Calculated properties

r2SCAN gives V12RhSi3 in Pmmm (remark: metallic, and in good metals electrons carry most of the heat) a bulk over shear modulus of 2.08, a longitudinal sound speed of 7.39 km/s, a transverse sound speed of 4.00 km/s, a mean sound speed of 4.46 km/s, a Debye temperature of 566 K and a minimum lattice thermal conductivity of 1.6 W/(m K).

r2SCAN predicts that the silver mercury vanadium oxide AgHgVO4 in C2, #5 has a volume of 14.2 Å³ per atom. When it is measured, the volume is 14.04 Å³/atom (293 K, diffraction).

r2SCAN gives the calcium indium germanide Ca8In2Ge in C2/m, #12 an elastic constant (C46) of 1.8 GPa.

HSE06 gives Fe5O(PO4)3 in P21/m, #11 a theoretical least direct gap of 1.67 eV.

r2SCAN+rVV10 gives the strontium bismuth antimonide SrBiSb in Cmcm, #63 a width of hyperbolic range of 0.70 eV and a mean interband ε2 from 800 to 2500 nm of 26.

r2SCAN gives intermetallic Y2RuAl in P4/mmm, #123 a field gradient Vzz (Y) of 0.93 ×10²¹ V/m², a field gradient's asymmetry (Y) of 0.00, a field gradient Vzz (Ru) of 2.91 ×10²¹ V/m², a field gradient's asymmetry (Ru) of 0.00, a quadrupole coupling size (Ru) of 32.3 MHz and a highest NQR line (Ru) of 9.70 MHz.

r2SCAN gives intermetallic Hf3Ru4Zn in P4/mmm, #123 a resistivity times mean free path along worst axis of 13.1 ×10⁻¹⁶ Ω m².

r2SCAN+U gives the potassium bismuth plutonium oxide K3BiPu2O9 in C2, #5 a sizes of spin moments (with spin-orbit coupling, Pu) of 1.74 μB.

r2SCAN+U predicts that MgCr7(SO4)12 in P1, #1 has a net magnetic moment of 0.29 μB per atom.

r2SCAN predicts that ZrAsTe in Immm, #71 has a mean Bader charge (Zr) of 1.69 e, a mean Bader charge (As) of -0.86 e and a mean Bader charge (Te) of -0.83 e.

r2SCAN gives the palladium tin antimonide Pd9SnSb2 in P4/mmm, #123 an interband ε2 (3 eV) of 11 and an interband ε2 (5 eV) of 6.8.

r2SCAN gives intermetallic Y3Rh3Ga in Cmcm, #63 an electrons per atom (filled shells, Y 4d) of 1.9, a band centre from the Fermi level (filled shells, Y 4d) of -2.32 eV, an electrons per atom (filled shells, Rh 4d) of 8.4, a band centre from the Fermi level (filled shells, Rh 4d) of -2.52 eV, an electrons per atom (filled shells, Ga 4s) of 1.2 and a band centre from the Fermi level (filled shells, Ga 4s) of -7.08 eV.

r2SCAN predicts that the cesium potassium gallium oxide CsK4GaO4 in Pbca, #61 has a mean electron effective mass of 0.43 electron masses.

r2SCAN+U predicts that KBaUCl6 in P-31c has a sizes of spin moments (with spin-orbit coupling, U) of 2.61 μB and a net spin moment (with spin-orbit coupling) of 2.90 μB per formula unit.

HSE06 gives the rubidium actinium uranium selenide Rb2Ac2USe6 in C2/m, #12 a theoretical band gap of 2.72 eV.

r2SCAN gives the 237Np Mössbauer spectrum of lead indium neptunium bromide PbIn2NpBr8 in P2/m, #10 an isomer shift against NpAl2 (Np) of 1 mm/s.

HSE06 gives Cs2PtBrCl5 in I4mm, #107 a theoretical least direct gap of 3.00 eV, a theoretical band gap with spin-orbit coupling of 2.82 eV and a theoretical least direct gap with spin-orbit coupling of 2.83 eV.

r2SCAN+rVV10 shifted to the HSE06 gap predicts that C21H14NOP in P21, #4 has a refractive index at 589 nm (at 8° from a) of 1.74, a refractive index at 589 nm (along b) of 1.90 and a refractive index at 589 nm (nearly perpendicular to the ab plane) of 2.45.

r2SCAN shifted to the HSE06 gap predicts that the sodium technetium oxide Na5TcO6 in C2/m, #12 has a refractive index at long wavelengths of 2.20, an electronic permittivity of 4.85, a refractive index at 589 nm of 2.43, a birefringence at long wavelengths of 0.037, a birefringence at 589 nm of 0.052 and a Abbe number of 5.7.

r2SCAN predicts that the vanadium molybdenum silicide V3Mo3Si2 in Pmm2, #25 has an electrons per atom (filled shells, V 3d) of 4.0, a band centre from the Fermi level (filled shells, V 3d) of -1.82 eV, an electrons per atom (filled shells, Mo 4d) of 5.4, a band centre from the Fermi level (filled shells, Mo 4d) of -2.79 eV, an electrons per atom (filled shells, Si 3p) of 3.0 and a band centre from the Fermi level (filled shells, Si 3p) of -3.95 eV.

HSE06 gives CaZn2(BO3)2 in P-3, #147 a theoretical least direct gap of 5.59 eV and a theoretical band gap with spin-orbit coupling of 5.18 eV.

r2SCAN predicts that CsBiSnI6 in P312 has a r2SCAN gap without the coupling of 2.37 eV.

r2SCAN predicts that Ce2PH2I in P-3m1, #164 has a volume of 20.8 Å³ per atom.

r2SCAN predicts that intermetallic Y2AgAu3 in P4mm, #99 has a permittivity at 633 nm (ε1) of -3.3 and a permittivity at 633 nm (ε2) of 22.

r2SCAN predicts that Pa2O2Se in P-3m1, #164 has a net magnetic moment of 0.00 μB per atom.

r2SCAN+rVV10 gives the strontium platinum antimonide SrPtSb in P63/mmc, #194 a bulk modulus of 71 GPa.

r2SCAN gives the gadolinium nickel silicide GdNi2Si2 in I4/mmm, #139 a mean Bader charge (Gd) of 1.59 e, a mean Bader charge (Ni) of -0.58 e and a mean Bader charge (Si) of -0.22 e.

r2SCAN gives Y3IrPdAl2Sn2 in Amm2, #38 a states at the Fermi level per eV per atom of its element (Y 4d) of 0.53, a states at the Fermi level per eV per atom of its element (Ir 5d) of 0.26, a states at the Fermi level per eV per atom of its element (Pd 4d) of 0.19, a states at the Fermi level per eV per atom of its element (Al 3p) of 0.26, a states at the Fermi level per eV per atom of its element (Sn 5s) of 0.017 and a states at the Fermi level per eV per atom of its element (Sn 5p) of 0.23.

r2SCAN+rVV10 gives the indium gallium selenide In2GaSe4 in I-42m, #121 a reflectance (450 nm) of 24 %, a reflectance (550 nm) of 21 %, a reflectance (633 nm) of 18 % and a reflectance (650 nm) of 16 %.

r2SCAN+rVV10 predicts that the thallium calcium indium iodide Tl3CaIn3I8 in R-3m, #166 has a formation energy of -0.82 eV per atom.

r2SCAN predicts that the strontium iron phosphide SrFeP in P4/nmm, #129 has a Neel temperature of 451 K, a mean field temperature of 751 K, a Curie Weiss temperature of -968 K, a magnon bandwidth of 377 meV, a fastest magnon speed of 120 km/s and a slowest magnon speed of 28 km/s.

HSE06 gives the strontium ruthenium fluoride SrRuF5 in C2/c, #15 a sizes of the largest moments within atomic spheres (Ru) of 0.64 μB.